Simulation summary

Formula; Symmetry; Case; Functional; Remark; Result; experimental value
HgGa4As4Te; R3m; -; PET-OMat-S (machine-learned potential); -; lowest zone-center optical phonon frequency (negative if imaginary) 18.52 cm⁻¹; -
AlCoIrTa; R3m, no. 160; -; MS1; doubtful: it includes the strain energy of another functional's geometry; formation energy per atom -0.77 eV/atom; -
AlTi4N2S; P-6m2, no. 187; using the Ti4AlC2S cell parameters; DFT (r2SCAN); -; "average nearest-neighbor distance 2.263 Å; mean bond length between the N site and its 6 nearest neighbours 2.123 Å"; -
ZnPb2SSe2; P-3m1, no. 164; -; DFT (r2SCAN); -; formation energy per atom -0.60 eV/atom; -
Cu4CaP2; R-3m, no. 166; -; DFT (LDA); doubtful: it includes the strain energy of another functional's geometry; formation energy per atom -0.46 eV/atom; -
VNi5; C2/m; -; DFT (PBEsol); -; bulk modulus B0 240 GPa; -
InAl2; Pmmn, no. 59; -; DFT (LDA); -; volume per atom 19.2 Å³/atom; -
TiHg2Se2S2; Fmm2, no. 42; -; DFT (PBEsol); -; volume per atom 26.2 Å³/atom; -
HfSc2N2; R-3m, no. 166; -; HSE06+D3(BJ); -; formation energy per atom -1.73 eV/atom; -
CdTlAsCl6; P312, no. 149; -; DD-PBE0; -; calculated band gap 4.59 eV; -
In6Cd4O12Te; I-43m, no. 217; -; DFT (PBEsol); -; formation energy per atom -1.20 eV/atom; -
CrMoV2; Fm-3m, no. 225; -0.75% uniaxial deformation along [110]; DFT (PBEsol); without LO-TO splitting; highest optical phonon frequency at Γ 309 cm⁻¹; -
Y3ScPt4; P4/mmm; -; DFT (PBEsol); -; calculated band gap 0.00 eV; -
Ir4Bi4Se3S; R3; -; WC; doubtful: it includes the strain energy of another functional's geometry; formation energy per atom -0.29 eV/atom; -
SbP3O4F4; P1; -; rVV10; -; bulk modulus B0 17 GPa; -
LiTlCl2; Cmcm; -; SOGGA; -; "mean high-frequency relative permittivity 3.701; long-wavelength index of refraction (isotropic average) 1.924"; -
Mg2B; P-3m1, no. 164; -; hybrid DFT (HSE06); -; formation energy per atom -0.05 eV/atom; -
Cu2CdSiS4; Pmn21; +0.75% uniaxial strain along [010]; DFT (r2SCAN); -; "E(ε) − E(0) 0.267 meV/atom; σ_uniaxial (tensile > 0) 0.600 GPa"; -
RaLi2GeSe4; I-42m, no. 121; under biaxial strain of +1.6% in the (001) plane; PET-MAD-S 1.6 (machine-learned potential); without LO-TO splitting; highest optical phonon frequency at Γ 268 cm⁻¹; -
Al7P2AsSb4; R3m; -; hybrid DFT (HSE06); -; calculated minimum direct band gap 1.050 eV; -
W2STeSe2; Cm, no. 8; -; vdW-DF2; -; volume per atom 24.1 Å³/atom; -
Sc4C3; I-43d; -; SCAN; doubtful: it includes the strain energy of another functional's geometry; formation energy per atom -0.67 eV/atom; -
BaCuF4; P4/mbm; -; PBE0; -; volume per atom 16.5 Å³/atom; BaCuF4 (Cmc21): volume = 14.46 Å³/atom (diffraction)
AlIn4N5; R3m, no. 160; -4.5% uniaxial deformation along [1-100]; optPBE-vdW; -; lowest zone-center optical phonon frequency (negative if imaginary) 49.42 cm⁻¹; -